DFT results

## Sn$_2$BiTaO$_6$ (Pmm2)
PBE results
remark: doubtful
orientationally averaged effective hole mass (harmonic average): 2.009 m_e

## ZrSiC2 (P3m1)
PBE results
remark: doubtful
mean clamped-ion dielectric constant: 16.31
mean long-wavelength refractive index: 4.039

## HNiS$_2$ (Cmcm)
PET-OMat-S (machine-learned potential) results
volume per atom: 14 Å3/atom

## PdNi (P$\bar{3}$m1)
PET-OMat-S (machine-learned potential) results
isotropic shear modulus μ (Hill approximation): 50.70 GPa
Young's modulus (Voigt–Reuss–Hill average): 138.8 GPa
elastic tensor component C$_{11}$: 254.3 GPa
elastic tensor component C$_{12}$: 149.6 GPa
elastic tensor component C$_{13}$: 124.6 GPa
elastic tensor component C$_{33}$: 279.7 GPa

## ZnFeGaO$_4$ (Imma)
PBE+U results
volume per atom: 11 Å3/atom

## ScH$_2$F (P4/mmm), at the lattice parameters of InH$_2$F
HSE06 results
calculated VBM–CBM gap: 3.7 eV

## Na$_2$NiO$_2$ (Immm)
r2SCAN results
calculated lowest direct bandgap: 1.730 eV

## lanarkite-type Pb$_2$MoO$_5$, ε_[010] = +2%, uniaxial
r2SCAN results
longest O bond length in the first coordination shell: 2.321 angstrom
average strain perpendicular to the loading direction: -0.567 %

## PdPt3 (P4/mmm)
PW91 results
DOS within ~0.2 eV of E$_F$: 1.900 states/eV per atom
average band velocity magnitude at E$_F$: 3.065 10⁵ m/s

## ordered Mg$_{0.5}$Zn$_{0.5}$Se (P3m1)
LDA results
incompressibility: 59 GPa

## ordered InSe$_{0.5}$S$_{0.5}$ (P$\bar{6}$m2)
PBE+D3(BJ) results
electron effective mass m*: 0.09 m_e

## fluorite-type NiSi$_2$, ε_[001] = -2.4%, uniaxial
PET-OMAD-S (machine-learned potential) results
remark: without LO-TO splitting
highest-frequency Γ mode without LO–TO splitting: 346 cm-1

## zircon-type ZrSiO$_4$, ε_[001] = +0.75%, uniaxial
PBEsol results
calculated VBM–CBM gap: 4.7 eV
measured: unstrained ZrSiO4 (I41/amd): band gap 7.1 eV (estimate from synchrotron-excited luminescence spectra)

## WZ InP, ε_[0001] = +2.4%, uniaxial
LDA results
volume per atom: 25 Å3/atom
measured: unstrained InP (F-43m): volume 25.27 Å³/atom (diffraction)

## WReO$_6$ (P4/mmm)
PBE results
remark: doubtful
enthalpy of formation: -1.9 eV per atom

## InCuO (Pma2)
SevenNet-l3i5 (machine-learned potential) results
remark: doubtful: it includes the strain energy of another functional's geometry
enthalpy of formation: -0.5 eV per atom